According to GGA-PBEsol, delafossite AgInO2 (space group R-3m) (-1.2% uniaxial strain along [1-100]) (remark: without LO-TO splitting) has a highest Γ-point phonon frequency of 603 cm^-1. When unstrained AgInO2 (3-layer polytype, R-3m) is measured, the highest zone-centre phonon is 614 cm⁻¹ (powder, Raman). At the GGA-PBEsol level, Hf2MnRh (space group P4/mmm, No. 123) (remark: without LO-TO splitting) shows a highest Γ-point phonon frequency of 239 cm^-1. At the r²SCAN level, Si2SnGe (space group Cc, No. 9) ([001] axis strained uniaxially by -1%) (remark: without LO-TO splitting) shows a highest Γ-point phonon frequency of 490 cm^-1. According to HSE, GaAlIn2NAs3 (space group Pmm2, No. 25) (remark: without LO-TO splitting) has a highest Γ-point phonon frequency of 516 cm^-1. According to r²SCAN, AlIn3P2AsSb (space group P1, No. 1) (remark: without LO-TO splitting) has a highest Γ-point phonon frequency of 404 cm^-1. At the r²SCAN level, MgZn3F8 (space group Immm, No. 71) (remark: without LO-TO splitting) shows a highest Γ-point phonon frequency of 522 cm^-1. According to GAM, CdHg2ZnTeS3 (space group Amm2, No. 38) (shear strain of +4.5% between the [010] and [001] directions) (remark: without LO-TO splitting) has a highest Γ-point phonon frequency of 259 cm^-1. According to MACE-MPA-0 (machine-learned potential), CaVSb2 (space group R3m, No. 160) (remark: doubtful: it relaxed to a cell whose proportions differ from the given one's by over 8%; without LO-TO splitting) has a highest Γ-point phonon frequency of 171 cm^-1. At the PET-OMat-S (machine-learned potential) level, Ti3MoCo2 (space group Fmm2, No. 42) (remark: without LO-TO splitting) shows a highest Γ-point phonon frequency of 302 cm^-1. According to HSE06+D3(BJ), β-HfNBr (remark: without LO-TO splitting) has a highest Γ-point phonon frequency of 626 cm^-1. At the GGA-PBEsol level, half-Heusler TiPdGe (+1.5% biaxial strain parallel to (110), zero out-of-plane strain) (remark: without LO-TO splitting) shows a highest Γ-point phonon frequency of 239 cm^-1. At the r²SCAN level, MgCu2GeTe4 (space group I-42m, No. 121) (remark: without LO-TO splitting) shows a highest Γ-point phonon frequency of 262 cm^-1. According to MACE-MPA-0+D3(BJ) (machine-learned potential), In4TeSe2S (space group Pm, No. 6) (remark: without LO-TO splitting) has a highest Γ-point phonon frequency of 266 cm^-1. According to r²SCAN, Ga2NAs (space group P3m1) (remark: without LO-TO splitting) has a highest Γ-point phonon frequency of 623 cm^-1. According to PET-MAD-S 1.6 (machine-learned potential), BeCdGeTe4 (space group I-4, No. 82) (remark: without LO-TO splitting) has a highest Γ-point phonon frequency of 430 cm^-1. According to HSE06+D3, TeSe2 (space group C2, No. 5) ([010] axis strained uniaxially by -0.8%) (remark: without LO-TO splitting) has a highest Γ-point phonon frequency of 238 cm^-1. At the HSE level, Mo2IrRh (space group P4/mmm, No. 123) (remark: without LO-TO splitting) shows a highest Γ-point phonon frequency of 213 cm^-1. At the GGA-PBEsol level, ZnInCd3 (space group Cm, No. 8) (remark: without LO-TO splitting) shows a highest Γ-point phonon frequency of 190 cm^-1. According to GGA-PBEsol, β-ZrSi (space group Cmcm) (+2% biaxial strain in the (010) plane) (remark: without LO-TO splitting) has a highest Γ-point phonon frequency of 375 cm^-1. At the PET-OMat-S (machine-learned potential) level, CsInCl2 (space group C2/c, No. 15) (remark: doubtful: it relaxed to a cell whose proportions differ from the given one's by over 8%; without LO-TO splitting) shows a highest Γ-point phonon frequency of 138 cm^-1. At the r²SCAN level, Mo3Cu (space group P2/m, No. 10) (constrained to the Mo3Ag lattice) (remark: without LO-TO splitting) shows a highest Γ-point phonon frequency of 201 cm^-1. According to GGA-PBEsol, TaTiSiC3 (space group P3m1, No. 156) (remark: without LO-TO splitting) has a highest Γ-point phonon frequency of 719 cm^-1. At the HSE03 level, V3Se (space group Pm-3n, No. 223) (constrained to the Nb3Se lattice) (remark: without LO-TO splitting) shows a highest Γ-point phonon frequency of 140 cm^-1. At the SevenNet-l3i5+D3(BJ) (machine-learned potential) level, SrVF6 (space group R-3m) (remark: without LO-TO splitting) shows a highest Γ-point phonon frequency of 584 cm^-1.